Simulation summary

As measured, unstrained CuCNS (P63mc) has a = 3.85, c = 10.938 Å. As measured, unstrained CuCNS (phase not stated) has a density of 2.85 g/cm³ (described as amorphous powder).
Task: estimate the r2SCAN meta-GGA result for hexagonal β-CuCNS ((10-10) in-plane biaxial strain of -0.5%).
Answer: unit-cell parameter c 10.86 Å, calculated density 2.989 g cm⁻³, average nearest-neighbor distance 1.467 Å, shortest Cu–neighbor distance in the first coordination shell 1.881 Å, first-shell Cu bond distance (max.) 1.881 Å and ε_⊥ (normal to the (10-10) plane) 0.608 %

Q: What does r2SCAN meta-GGA give for ordered GaAs₀.₂Sb₀.₈ (space group Imm2, no. 44) (remark: doubtful: the gap is so narrow that the bands may be inverted)?
A: The reciprocal of the direction-averaged inverse hole effective mass is 0.056 m_0.

Q: What does mTASK give for Ag2 Al1 In1 S3 Se1 (space group P1, no. 1)?
A: The reciprocal of the direction-averaged inverse hole effective mass is 0.957 m_0.

Task: estimate the PBE0 result for LiAg2NbSe2S2 (space group P2).
Answer: computed bandgap 2.96 eV